Simulation summary

We ran MS2 on MnN2Si in P63/mmc (remark: not the ground state) and found that its net spin moment is 0.75 μB/atom. When Ba2CuF6 in I4/mmm is calculated with r2SCAN meta-GGA, the mean atomic volume is 14.9 Å³/atom. In experiments on Ba2CuF6 (Cmce), the volume is 15.09 Å³/atom (diffraction). When ZrTa2Fe3 in P4/mmm (+2.4% biaxial strain in the (001) plane) is calculated with SCAN, the computed band gap Eg is 0.00 eV. We ran PET-OMAD-S (machine-learned potential) on the rubidium mercury thallium chloride RbHgTlCl6 in P312 and found that its c44 is 6.03 GPa, its Voigt-Reuss-Hill Poisson ratio ν_VRH is 0.372, its aggregate compressional wave velocity VP is 2.250 km/s, its aggregate shear-wave velocity VS is 1.017 km/s and its Debye temperature from elastic wave velocities is 107.4 K. We ran M11-L on As2Ga5PSb2 in I-4m2 and found that its electron effective mass m* is 0.05 m_e. We ran LC-ωPBE on BeCd3S2Te2 in Pm (-0.75% (001) biaxial strain) and found that its computed minimum direct energy gap is 6.103 eV. We ran HSE06 hybrid DFT on As4In5Sb in R-3m and found that its computed band gap Eg is 0.00 eV. We ran PET-OMat-S (machine-learned potential) on the In-Ta-Ni compound InTaNi2 in P4/mmm and found that its lowest zone-centre optic mode frequency (negative when imaginary) is 83.99 1/cm.